PBE predicts that the (100) surface of AgLiS (Cmcm) (6.8 Å film) has an ionization potential of 4.85 eV.

PBE+D3(BJ) gives a sheet of Ta2ZnS4 (P-3m1) (1 layer) an ionization potential of 5.40 eV.

HSE06@PBE predicts that a (010) slab of InAl2P3 (about 12 Å thick ({110} on the underlying cubic axes), with N for the outermost P) has an ionization potential of 5.24 eV.

PBE gives the (110) surface of MgHfN2 (I-42d) (6.9 Å film) an ionization potential of 3.82 eV.

HSE06@PBE predicts that a rocksalt strontium monoxide(110) slab (Fm-3m) (3.6 Å film) has an ionization potential of 4.38 eV.

PBEsol gives the (010) surface plane of lead sulphite (PbSO3) (P21/m) (8.0 Å film) an ionization potential of 6.00 eV.

HSE06@PBE predicts that a sheet of Mo2SSe3 (Cm) (1 layer) (remark: doubtful) has an ionization potential of 5.37 eV.

r²SCAN predicts that a BiSbTe4(010) slab (C2/m) (4.6 Å film) has an ionization potential of 4.09 eV.

BLYP+U gives a zincblende zinc telluride(110) slab (17.3 Å film) an ionization potential of 5.07 eV. As measured, it has an ionisation energy of 5.76 eV ((110) face).

HSE06@PBE predicts that a two-dimensional structure of beta-anhydrous magnesium chloride (4 layers) has an ionization potential of 9.01 eV.

HSEsol predicts that a (010) film of YScInN3 (about 7 Å thick (on the ordered crystal's own axes), with Bi for the outermost Y) has an ionization potential of 4.16 eV.

PBEsol gives a 2H-germanium(10-10) slab (10.4 Å film, hydrogen-capped) an ionization potential of 4.24 eV.

WC predicts that a γ-phosphorus(V) nitride(100) slab (Imm2) (3.9 Å film) has an ionization potential of 4.85 eV.

revTPSS predicts that a two-dimensional structure of stannic selenide (SnSe2) has an ionization potential of 6.16 eV.

PBEsol predicts that a CsAuO(100) slab (Cmcm) (11.6 Å film) has an ionization potential of 2.88 eV.

LDA gives the (100) surface of IrPdSi2 (Pmn21) (7.0 Å film) an ionization potential of 4.83 eV.

SCAN gives a (001) slab of tin(IV) oxide (SnO2) (about 8 Å thick, with Se for the outermost O) an ionization potential of 6.19 eV.

WC gives an ordered Mg0.5Zn0.5Se(11-20) slab (R3m) (6.1 Å film) an ionization potential of 5.85 eV.

PBE predicts that a two-dimensional structure of boron nitride (BN) has an ionization potential of 5.82 eV.

WC gives a hexagonal diamond elemental silicon(0001) slab (P63/mmc) (9.5 Å film, hydrogen-capped) an ionization potential of 4.59 eV.

PW91 gives a (0001) slab of lithium metaniobate (LiNbO3) (about 9 Å thick) an ionization potential of 6.81 eV.

PBE predicts that the (010) surface of Zn5S2SeTe2 (Imm2) (6.2 Å film) has an ionization potential of 5.11 eV.

PBE+D4 predicts that the (010) surface of BaGa2As2 (P21/c) (19.7 Å film) has an ionization potential of 3.52 eV.

r2SCAN+rVV10 predicts that a (11-20) slab of magnesium selenide (MgSe) (about 8 Å thick) has an ionization potential of 6.60 eV.

PBE0@PBE predicts that the (11-20) surface of GeSi3 (R3m) (3.9 Å film, hydrogen-capped) has an ionization potential of 5.81 eV.

r2SCAN+D3(BJ) predicts that a two-dimensional structure of MgZnAsCl (P3m1) (1 layer) (remark: doubtful) has an ionization potential of 2.69 eV.

LDA gives an ordered GeS0.2Te0.8(010) slab (Cm) (6.1 Å film) an ionization potential of 4.93 eV.

PBE gives a zincblende Si0.5Ge0.5(110) slab (9.9 Å film, hydrogen-capped) an ionization potential of 4.55 eV.

vdW-DF2 gives a two-dimensional structure of 1T-hafnium(IV) sulfide (P-3m1) (2 layers) an ionization potential of 6.78 eV.

HSE06@PBE gives an AgSbSeTe(11-20) slab (P3m1) (4.2 Å film) an ionization potential of 5.54 eV.

PBE predicts that the (11-20) surface of rhombohedral BiAlO3 (R3c) (8.1 Å film) has an ionization potential of 5.27 eV.

PBE+D4 predicts that a two-dimensional structure of InSb3Te6 (remark: doubtful) has an ionization potential of 4.83 eV.